DFT results

With PET-OMat-S (machine-learned potential), we obtain for InAl3Sb4 (P-43m, no. 215) a V/N of 32 Å^3/atom.
Calculations on SiGe (R-3m, no. 166) with GFN1-xTB (tight binding) yield a V/N of 23 Å^3/atom.
Calculations on w-BN (P63mc, no. 186) with SCAN yield a V/N of 6 Å^3/atom. As measured, BN (F-43m) has a volume of 5.91 Å³/atom (diffraction).
Calculations on rock-salt NaBr (Fm-3m, no. 225) with LDA yield a V/N of 24 Å^3/atom. In experiments on it, the volume is 26.65 Å³/atom (305 K, diffraction).
Calculations on ε-Ti2N (P42/mnm) (+2.4% biaxial strain in the (001) plane) with GGA-PBE yield a V/N of 13 Å^3/atom. Experimentally, unstrained Ti2N (P42/mnm) has a volume of 12.37 Å³/atom (diffraction).
Calculations on WC-type MoP (at 8 GPa) with GGA-PBEsol yield a V/N of 14 Å^3/atom. In the lab, MoP (P-6m2) at ambient pressure shows a volume of 14.35 Å³/atom (diffraction).
Calculations on rock-salt ScP (Fm-3m) with GGA-PBE yield a V/N of 19 Å^3/atom. When it is measured, the volume is 18.74 Å³/atom (diffraction).
Calculations on fcc Ir (Fm-3m, no. 225) (+1.5% biaxial strain in the (001) plane) with optB88-vdW yield a V/N of 15 Å^3/atom. Experiment gives unstrained Ir (Fm-3m) a volume of 14.15 Å³/atom (diffraction).
Calculations on AlGa2 (Fm-3m, no. 225) with r²SCAN yield a V/N of 19 Å^3/atom.
With GGA-PBE, we obtain for ZrVSi2 (P4/mmm, no. 123) a V/N of 17 Å^3/atom.
With GGA-PBEsol, we obtain for TiVCN (P3m1) a V/N of 9 Å^3/atom.
Calculations on B3 AlAs (-0.75% biaxial strain in the (110) plane) with r2SCAN+D3(BJ) yield a V/N of 22 Å^3/atom. As measured, unstrained AlAs (F-43m) has a volume of 22.67 Å³/atom (diffraction).
Calculations on zinc-blende GaAs (F-43m) (at 1 GPa) with PET-OMat-S+D3(BJ) (machine-learned potential) yield a V/N of 23 Å^3/atom. When GaAs (F-43m) at ambient pressure is measured, the volume is 22.59 Å³/atom (diffraction).
Calculations on NaTaN2 (R-3m, no. 166) with GGA-PBE yield a V/N of 12 Å^3/atom.
With GGA-PBE, we obtain for zinc-blende ZnSe (F-43m) a V/N of 24 Å^3/atom. When it is measured, the volume is 22.55 Å³/atom (diffraction).
With GGA-PBEsol, we obtain for zinc-blende ZnS (F-43m, no. 216) (-0.5% uniaxial strain along [111]) a V/N of 19 Å^3/atom. In the lab, unstrained ZnS (F-43m) shows a volume of 19.09 Å³/atom (diffraction).